With DFT (PBE), we obtain for a (0001)-oriented surface of GeMn₃ in P6₃/mmc, no. 194 (4.2 Å film) a surface energy of 1.85 J/m².
With SevenNet-l3i5+D3(BJ) (machine-learned potential), we obtain for Ca4Hf3SnO12 in P-1 a transverse speed of sound in a polycrystal of 3.650 km/s and an elastic Debye temperature of 518.8 K.
Calculations on a sheet of 2H-PbI2 in P-3m1 (1 layer) with PBE+D3(BJ) yield an electron effective mass of 0.27 electron masses.
Calculations on a neutral vacancy on the nitrogen sublattice in CHfNZr in P4/mmm, no. 123 (32-atom cell, from the pure elements) with PET-MAD-S 1.6 (machine-learned potential) yield a formation energy of 3.92 eV.
With DFT (PBE), we obtain for a tellurium atom occupying a phosphorus lattice site (next to 4 In) in AlIn₂P₃ in P3m1, no. 156 (1 in 12) a lattice constant a of 4.151 Å, a lattice constant c of 10.19 Å, a mean distance from the doped site to its 4 nearest neighbours of 2.856 Å and a change in volume per atom of 3.673 %.
Calculations on a (010)-oriented surface of M'-lutetium tantalate (16.2 Å film) with DFT (PBE) (remark: doubtful: it includes the strain energy of another functional's geometry) yield a surface energy of 0.55 J/m².
Calculations on ordered PbTe₀.₇₅S₀.₂₅ in Pm-3m, no. 221 with DFT (r2SCAN) yield a computed band gap of 0.31 eV.
With DFT (r2SCAN), we obtain for a neutral vacancy on the chlorine sublattice in PbFCl-type BaClF (24-atom cell, from the pure elements) (remark: doubtful: it includes the strain energy of another functional's geometry) a formation energy of 4.90 eV.
Calculations on ordered Hf₀.₇₅Ti₀.₂₅N in Pm-3m, no. 221 with DFT (PBE) yield a lattice constant a of 4.479 Å, a density of 11.81 g/cm³, a mean distance to the nearest neighbour of 2.240 Å and a mean distance from Ti to its 6 nearest neighbours of 2.240 Å.
With PBE+D3, we obtain for the (110) surface of AuGa2 in Fm-3m (6.6 Å film) a work function of 4.37 eV.
With DFT-LDA, we obtain for a sheet of TiSSe in R3m (5 layers) a density of states within about 0.2 eV of the Fermi level of 0.291 states/eV per atom.
Calculations on N₅NbTi₄ in I4/m, no. 87 with DFT (r2SCAN) yield a density of states within about 0.2 eV of the Fermi level of 0.377 states/eV per atom.
With DFT-LDA, we obtain for the (11-20) surface of Si3Ge2Sn in P3m1 (8.1 Å film, hydrogen-capped) an ionization energy of 4.69 eV.
Calculations on a (110)-oriented surface of indium antimonide (11.5 Å film) with HSE03 yield an ionization energy of 4.80 eV. As measured, it has an ionisation energy of 4.77 eV (single crystal, (110) face, photoelectric threshold).
With DFT (PBE), we obtain for a two-dimensional crystal of ordered GeTe₀.₇₅Se₀.₂₅ a computed band gap of 0.89 eV.
Calculations on Sc4SbAs3Se8Te4 in R3m with r²SCAN+D3(BJ) yield a formation energy of -0.85 eV per atom.
Calculations on SnP2S6 in R3 with PET-OMat-S+D3(BJ) (machine-learned potential) yield a volume of 22.3 Å³ per atom.
Calculations on the (010) surface of In3PSb2 in Imm2 (13.4 Å film) with DFT (PBEsol) yield a surface energy of 0.45 J/m².
Calculations on C₄NNb₄ in Cm, no. 8 with DFT (PBEsol) yield a volume of 11.7 Å³ per atom.
Calculations on a (110)-oriented surface of antifluorite sodium telluride (15.5 Å film) with HSE06@PBE yield a computed smallest direct gap of 2.782 eV.
Calculations on tetradymite (Bi2Te2S) in R-3m with PBE+D3(BJ) yield a volume of 30.5 Å³ per atom. As measured, it has a volume of 32.29 Å³/atom (diffraction).
With PBE+D3(BJ), we obtain for a two-dimensional crystal of titanium disulfide in P-3m1, no. 164 (2 layers) (remark: doubtful) a density of states within about 0.2 eV of the Fermi level of 0.144 states/eV per atom.
With PW91, we obtain for a sheet of BiSbTe3 an ionization energy of 5.27 eV.
With DFT (PBE), we obtain for F₄MgN₄Sc₄Zn in F-43m, no. 216 an energy of mixing from MgSc2N2F2 and ZnSc2N2F2 in the F-43m structure of -57.87 meV/atom, a Poisson's ratio (Hill average) of 0.313, a longitudinal speed of sound in a polycrystal of 6.530 km/s, a transverse speed of sound in a polycrystal of 3.407 km/s and an elastic Debye temperature of 479.1 K.